DFT results

r²SCAN predicts that Cr₃AlC₂ (P6̄m2, no. 187) has a magnetic moment of 0.93 μB/atom. Slack's formula on r2SCAN's elastic constants gives defect chalcopyrite zinc gallium selenide a lattice thermal conductivity at 300 K by Slack's formula of 5.31 W/(m K). r²SCAN gives Cr2TeO6 (P42/mnm) a free path beyond which half of the heat is carried at 300 K by the Boltzmann equation in r2SCAN of 123.6 nm and a share of the heat-carrying phonons' scattering that is by four-phonon collisions at 300 K by the Boltzmann equation in r2SCAN of 3.0 %. AMSET without the carriers' screening of phonons (r2SCAN's bands fitted to HSE06's, with spin-orbit coupling) gives ordered CuIn₀.₅Al₀.₅S₂ (I4̄, no. 82) a mobility of electrons at 900 K by AMSET of 60 cm²/(V s), a peak power factor with electrons at 900 K by AMSET of 6.2 μW/(cm K²), a Seebeck coefficient with 10¹⁹ electrons per cm³ at 900 K by AMSET of -253 μV/K, a peak figure of merit with electrons at 900 K for an assumed lattice of 0.43, a mobility of electrons at 900 K by AMSET along the second-best axis of 62 cm²/(V s) and a rate at which polar phonons scatter electrons in the pure crystal at 900 K of 100.3 per ps. r²SCAN gives HgIn₂O₄ (Fd3̄m, no. 227) a magnetic moment of 0.00 μB/atom. r2SCAN, from the Fermi surface gives WOsB₂ (Amm2, no. 38) a mean plasma frequency of 6.35 eV. r2SCAN, for the best-conducting or the mean polarisation gives Sc₅SiSe₅ (Cm, no. 8) an energy of the lowest plasmon for the best-conducting or the mean polarisation of 0.86 eV. PBEsol predicts that the TiVGaN (101̄2) surface (P6₃mc, no. 186) has a surface energy of 2.21 J/m2. Boltzmann equation in r2SCAN+rVV10, with Cu's mass set to 6.9 predicts that wurtzite-stannite copper cadmium germanium sulfide (temperature: 300, mass of: Cu, mass: 6.9) has a mean lattice thermal conductivity at 300 K by the Boltzmann equation in r2SCAN, with one element's mass changed of 5.62 W/(m K), a lattice thermal conductivity in its best direction at 300 K by the Boltzmann equation in r2SCAN, with one element's mass changed of 6.39 W/(m K), a lattice thermal conductivity in its worst direction at 300 K by the Boltzmann equation in r2SCAN, with one element's mass changed of 4.63 W/(m K), a ratio of the best direction's lattice thermal conductivity to the worst's at 300 K by the Boltzmann equation in r2SCAN, with one element's mass changed of 1.38, a mean lattice thermal conductivity with one isotope of each element at 300 K by the Boltzmann equation in r2SCAN, with one element's mass changed of 5.77 W/(m K) and a mean width of the phonons, as a share of their frequency, at 300 K by the Boltzmann equation in r2SCAN, with one element's mass changed of 2.35 %. r²SCAN predicts that Sc₅AsS₄ (Immm, no. 71) has a volume of 18.3 Å³/atom. r2SCAN+U predicts that Ba4CeMn3O12 (R-3m) has a largest atomic moment of 2.55 μB, a magnetisation of 0.00 T and a lead of parallel spins over the best other order of -28 meV per magnetic atom. r²SCAN predicts that LaRh₃B₂ (P6/mmm, no. 191) has a volume of 13.6 Å³/atom. Experiment gives it a volume of 13.63 Å³/atom (diffraction). r²SCAN predicts that the ZnInGeAs₃ (001) surface (C222, no. 21) has a surface energy of 0.64 J/m2. r²SCAN predicts that reidite (ZrSiO4) (I41/a) has an electronic permittivity by r2SCAN of 4.23. In experiments on ZrSiO4 (phase not stated), the electronic permittivity is 3.8 (from refractive index squared). r2SCAN+rVV10 gives the SbAs₃Te₆ (205̄) surface (P2₁/m, no. 11) a surface energy of 0.21 J/m2. r²SCAN gives Ni₄SiB (Pnma, no. 62) a bulk modulus of 236 GPa. r²SCAN predicts that the SrHf(BO₃)₂ (011̄2) surface (R3̄, no. 148) has a surface energy of 0.78 J/m2. Boltzmann equation in r2SCAN gives SrAs₂P (P1̄, no. 2) (temperature: 300) (remark: without scattering by electrons; metallic, and in good metals electrons carry most of the heat; the lattice part leaves out scattering by electrons, so may be too high) a mean lattice thermal conductivity in r2SCAN at 300 K of 2.77 W/(m K), a lattice thermal conductivity in its worst direction at 300 K by the Boltzmann equation in r2SCAN of 1.96 W/(m K) and a ratio of the best direction's lattice thermal conductivity to the worst's at 300 K by the Boltzmann equation in r2SCAN of 1.93. r²SCAN gives MgAlON (Pca2₁, no. 29) a density of 3.04 g/cm³, an energy above competing phases of 85 meV/atom and a cohesive energy of 5.45 eV/atom. r²SCAN gives MnMoN₂ (P6₃/mmc, no. 194) a shear modulus of 134 GPa and a Young's modulus of 342 GPa. r²SCAN gives epsilon-indium(III) sulfide a density of 4.85 g/cm³, an energy above competing phases of 21 meV/atom and a cohesive energy of 3.48 eV/atom. Experiment gives In2S3 (I41/amd) a cohesive energy of 3.45 eV per atom (heats of formation). Experiment gives In2S3 (β, I41/amd) a density of 4.613 g/cm³ (single crystal). r²SCAN gives the Zr₂Ti₂C₃ (001) surface (C2/m, no. 12) a work function of 3.37 eV. r²SCAN predicts that Sc₃SnB (Pm3̄m, no. 221) has a spin polarisation of the current, negative for the minority spin of 0.00 %, a lowest plasma frequency of any direction of 1.53 eV, a highest plasma frequency of any direction of 1.53 eV, a resistivity times mean free path of 60.3 10⁻¹⁶ Ω m², a resistivity times mean free path, along the best axis of 60.3 10⁻¹⁶ Ω m² and a resistivity times mean free path, along the worst axis of 60.3 10⁻¹⁶ Ω m². Boltzmann equation in the hybrid HSE06 predicts that ordered Ga₀.₅Al₀.₅N (Pna2₁, no. 33) (temperature: 300) has a mean lattice thermal conductivity at 300 K by the Boltzmann equation in HSE06 of 112.09 W/(m K), a lattice thermal conductivity in HSE06 at 300 K in the worst direction of 111.4 W/(m K), a ratio of the best direction's lattice thermal conductivity to the worst's at 300 K by the Boltzmann equation in HSE06 of 1.01, a mean width of the phonons, as a share of their frequency, at 300 K by the Boltzmann equation in HSE06 of 0.32 % and a share of the lattice thermal conductivity that is tunnelling between modes at 300 K by the Boltzmann equation in HSE06 of 0.13 %. evGW0 predicts that CaCd₂P₂ (P3̄m1, no. 164) has a computed band gap of 1.70 eV. Experiment gives it a band gap of 1.58 eV (powder, photoluminescence). r²SCAN predicts that Zr₁₅VO₃₂ (P1, no. 1) has a bulk modulus of 202 GPa. r²SCAN predicts that Mn₃Fe₃Ga₂ (Pmmm, no. 47) has a shear modulus of 64 GPa and a Young's modulus of 163 GPa. phonons at Γ and the response to a field (r2SCAN) predicts that chalcopyrite ZnSnP2 (I-42d) (temperature: 600, bands: hse06, carriers: electrons, doping: 19) has a static permittivity, as AMSET was given it of 12.8 and a polar phonon's effective energy of 42 meV. HSE06 predicts that GdVO4 (I41/amd) (temperature: 300) (remark: without scattering by spins) has a lattice thermal conductivity in its best direction at 300 K by the Boltzmann equation in HSE06 of 8.94 W/(m K), a mean lattice thermal conductivity with one isotope of each element at 300 K by the Boltzmann equation in HSE06 of 7.73 W/(m K), a lattice thermal conductivity along a at 300 K by the Boltzmann equation in HSE06 of 7.07 W/(m K), a lattice thermal conductivity along b at 300 K by the Boltzmann equation in HSE06 of 7.07 W/(m K) and a lattice thermal conductivity along c at 300 K by the Boltzmann equation in HSE06 of 8.94 W/(m K). As measured, GdVO4 (I41/amd) has a thermal conductivity of 8.5 W/(m K) (in the basal plane, 295 K, quasi-one-dimensional flash method) and a thermal conductivity of 12.3 W/(m K) (zircon, single crystal, along c, 300 K, undoped). r2SCAN+rVV10 predicts that Na₃Sn₄S₈ (P2/m, no. 10) has a magnetic moment of 0.00 μB/atom. strained cells' stresses (r2SCAN+rVV10) gives silicon ditelluride (C2/c, no. 15) (temperature: 600, bands: hse06, carriers: electrons, doping: 19) a longitudinal modulus, as AMSET was given it of 39 GPa. HSE06 gives NaAsTe₂ (R3̄m, no. 166) a computed least direct gap of 1.54 eV.